Sc2Al [I4/mmm, #139] by DFT (LDA) → energy of formation -0.3 eV/atom
InSeO3F [P21/m, #11] by DFT-r2SCAN → volume 15 Å³/atom
SrAg2Zn [R3m, #160] by DFT-r2SCAN → resistivity times mean free path, ρλ (in the basal plane) 10.86 10⁻¹⁶ Ω m², resistivity times mean free path, ρλ (along c) 27.56 10⁻¹⁶ Ω m²
Sc3CoNi2 [P4/mmm] by DFT-r2SCAN (remark: doubtful) → volume 16 Å³/atom
AgBiOSe [P4/nmm, #129], under biaxial strain of +3% in the (110) plane by SevenNet-l3i5+D3(BJ) (machine-learned potential) → lowest optical phonon at the zone centre (negative if imaginary) 19.97 cm⁻¹
Zr2CO [R-3m, #166], under uniaxial strain of -0.5% in the [0001] direction by DFT-r2SCAN → phonon-limited resistivity at 300 K 17 μΩ cm
CsAg2YCl6 [R-3] by DFT (LDA) (remark: doubtful) → hole mass (harmonic mean over directions) 2.761 m_e
RuIr2CuAl4 [P4mm, #99] by DFT-PBEsol → bulk modulus 203 GPa
KLiSnS2 [C2/m, #12] by vdW-DF-cx (remark: doubtful: it includes the strain energy of another functional's geometry) → energy of formation -1.0 eV/atom
Ba3Ca3Bi2SbH3 [R32, #155], under 8 GPa by DFT-PBEsol → lowest optical phonon at the zone centre (negative if imaginary) 43.42 cm⁻¹
ScZrCo4 [F-43m, #216] by DFT-PBEsol → phonon-limited resistivity at 300 K 37 μΩ cm
VSn2Se4Te2 [C2/m, #12], fixed VPt2Se4Te2 cell by r2SCAN+SOC → calculated band gap 0.0 eV
Ba3SrPd4Ag2 [C2, #5] by DFT-r2SCAN → density of states within about 0.4 eV of the Fermi level 0.399 states/eV per atom, highest zone-centre vibration of the computed cell 141.1 cm⁻¹, energy of mixing from Sr2Pd2Ag and Ba2Pd2Ag in the Immm structure 3.603 meV/atom
Sc2O2S [P-3m1, #164] by mBJ → calculated smallest direct gap 3.758 eV
Na2ZnSnSTe3 [Cm, #8] by PET-OMat-S (machine-learned potential) → energy of formation -0.6 eV/atom
BeCu2SiSe4 [I-42m, #121] by DFT-r2SCAN → volume 20 Å³/atom
Ta3Ir2In3 [P-62m, #189] by SevenNet-l3i5 (machine-learned potential) (remark: doubtful: it relaxed to a cell whose proportions differ from the given one's by over 8%) → shear modulus (Hill average) 30.87 GPa, Young's modulus (Hill average) 86.51 GPa, elastic constant C11 191.8 GPa, elastic constant C12 131.7 GPa, elastic constant C13 131.4 GPa, elastic constant C33 155.3 GPa
BaSrPdGa [R3m, #160], under 6 GPa by PET-OMAD-S (machine-learned potential) → lowest optical phonon at the zone centre (negative if imaginary) 86.02 cm⁻¹
layered perovskite K2SrTa2O7, under 9 GPa by PET-OMAD-S (machine-learned potential) → volume 13 Å³/atom; vs lab value: K2SrTa2O7 (I4/mmm) at ambient pressure: volume 14.42 Å³/atom (diffraction)
PtAlSn [F-43m, #216] by OFR2 → density of states within about 0.2 eV of the Fermi level 0.341 states/eV per atom, mean Fermi velocity 9.848 10⁵ m/s
TiVNi6 [Cmmm, #65] by HISS → density of states within about 0.2 eV of the Fermi level 0.303 states/eV per atom
MgCd5S2Te4 [P3m1, #156], under 1.5 GPa by DFT-HSE06 → change in volume -3.174 %
CaLaPd2As2 [P-3m1, #164] by vdW-DF-cx → lowest optical phonon at the zone centre (negative if imaginary) 59.85 cm⁻¹
SrCd2Al3 [P6/mmm, #191] by PET-OMAD-S (machine-learned potential) → elastic constant C44 23.38 GPa, Poisson's ratio (Hill average) 0.306, longitudinal speed of sound in a polycrystal 4.165 km/s, transverse speed of sound in a polycrystal 2.202 km/s, elastic Debye temperature 261.6 K
Ni3In [Pm-3m, #221], under uniaxial strain of -2.4% in the [001] direction by DFT-PBEsol → density of states within about 0.2 eV of the Fermi level 1.043 states/eV per atom, mean Fermi velocity 2.297 10⁵ m/s, spin polarisation near the Fermi level -44.86 %, largest spin moment on one atom 0.259 μB, energy relative to the unstrained cell 2.505 meV/atom, uniaxial stress, positive in tension -2.465 GPa
Sc3SnC [Pm-3m, #221] by MS0 → energy of formation -0.8 eV/atom
Mo2Si3C5 [R3m, #160] by DFT-PBEsol → lowest optical phonon at the zone centre (negative if imaginary) 70.29 cm⁻¹
InCuS2 [P3m1, #156], fixed YCuS2 cell by DD-RSH-CAM → calculated band gap 1.4 eV; vs lab value: unstrained InCuS2 (chalcopyrite, I-42d): band gap 1.53 eV (single crystal, 300 K, spectroscopic ellipsometry)
Pb3ZnSeTe3 [Cm, #8] by DFT-HSE06 → volume 33 Å³/atom
AgCuZnSiSe4 [I-4, #82] by DFT-PBEsol → lowest optical phonon at the zone centre (negative if imaginary) 44.42 cm⁻¹
Cd3Hg3Se2Te4 [Cm, #8], under uniaxial strain of -1.2% in the [010] direction by DFT-PBEsol → volume 32 Å³/atom
ScNi4Au [F-43m], +2.4% uniaxial strain along [111] by DFT-PBEsol → lowest optical phonon at the zone centre (negative if imaginary) 109.3 cm⁻¹